r2SCAN meta-GGA predicts that Rb2ZnSnS4 (I-4) has an average volume per atom of 28.5 Å³ per atom.
vdW-DF-cx predicts that Bi2GeTe4 (R-3m) has an average volume per atom of 31.6 Å³ per atom. Experimentally, it has a volume of 29.61 Å³/atom (diffraction).
r2SCAN meta-GGA predicts that Lu5Te7 (C2/m) has an average volume per atom of 30.5 Å³ per atom.
r2SCAN meta-GGA gives Co$_{3}$B (Pnma) an average volume per atom of 9.2 Å³ per atom. In the lab, it shows a volume of 9.54 Å³/atom (diffraction).
r2SCAN meta-GGA gives Ba16Zr3Ti12IrO48 (R3m) an average volume per atom of 13.3 Å³ per atom.
r2SCAN meta-GGA predicts that rock-salt ScN has an average volume per atom of 11.4 Å³ per atom. In the lab, it shows a volume of 11.39 Å³/atom (diffraction).
r2SCAN meta-GGA gives Ti$_{2}$Ru (I4/mmm) an average volume per atom of 15.2 Å³ per atom.
r2SCAN meta-GGA predicts that SrHfP$_{2}$ (R$\bar{3}$m) has an average volume per atom of 22.7 Å³ per atom.